DFT results

half-Heusler TiPdGe by HSE06 hybrid DFT => computed band gap E$_{g}$ 1.0 eV
SbTeBr (Pnma) by HSE06 hybrid DFT => computed band gap E$_{g}$ 1.5 eV
RbLiP2O6 (Fdd2) by HSE06 hybrid DFT => computed band gap E$_{g}$ 7.2 eV
Zr$_{3}$S (P4$_{2}$/n) by r2SCAN meta-GGA => computed band gap E$_{g}$ 0.0 eV
YIr$_{3}$B$_{2}$ (P6/mmm) by r2SCAN meta-GGA => computed band gap E$_{g}$ 0.0 eV
Pb$_{2}$GeTeSe$_{2}$ (P3m1) by HSE06 hybrid DFT => computed band gap E$_{g}$ 0.9 eV
B20 RuGe by r2SCAN meta-GGA => computed band gap E$_{g}$ 0.2 eV; vs experimental value: band gap 0.15 eV (B20 cubic, ceramic, electrical resistivity)
MgMn$_{2}$S$_{4}$ (I4$_{1}$/amd) by r2SCAN meta-GGA => computed band gap E$_{g}$ 0.2 eV